Simulation summary

At the r2SCAN level, Pa2PtAl3 (P63/mmc) shows an average volume per atom of 19 Å³/atom. According to r2SCAN, CuAu2SbO4 (P1) has an average volume per atom of 15 Å³/atom. At the HSE06 level, kesterite Ag2ZnSnS4 shows an average volume per atom of 23 Å³/atom. At the HSE06 level, LiTl5O8 (F-43m) shows an average volume per atom of 15 Å³/atom. As measured, CaGa4O7 (C2/c) has a volume of 13.36 Å³/atom (diffraction). According to r2SCAN, CaGa4O7 (C2/c) has an average volume per atom of 14 Å³/atom. At the HSEsol level, Ag8BiMg16Ga7Te32 (I-42m) shows an average volume per atom of 32 Å³/atom. According to r²SCANh, Zr4WMo7O32 (P1) has an average volume per atom of 13 Å³/atom. In the lab, In2Te5 (C2/c) shows a volume of 35.19 Å³/atom (diffraction). At the r²SCAN+rVV10 level, In2Te5 (Cmcm) (spin-unpolarized) shows an average volume per atom of 32 Å³/atom. When TiO(SO4) (Pnma) is measured, the volume is 12.95 Å³/atom (298 K, diffraction). According to r2SCAN, TiO(SO4) (P212121) has an average volume per atom of 13 Å³/atom. According to HSE06, TiSiO4 (Cmmm) has an average volume per atom of 9 Å³/atom. Measurements on Co23B6 (Fm-3m) find a volume of 9.87 Å³/atom (diffraction). At the r2SCAN level, Co23B6 (Fm-3m) shows an average volume per atom of 10 Å³/atom. At the HSE06 level, Sr7W4O19 (C2/m) shows an average volume per atom of 13 Å³/atom. At the r2SCAN level, SmPtGa4 (Cmcm) shows an average volume per atom of 18 Å³/atom. At the r2SCAN level, La3Ni6Zn5 (Immm) shows an average volume per atom of 17 Å³/atom. According to PBEsol, BaAl3Si (I4mm) has an average volume per atom of 22 Å³/atom. According to r2SCAN, B27 TiSi has an average volume per atom of 15 Å³/atom.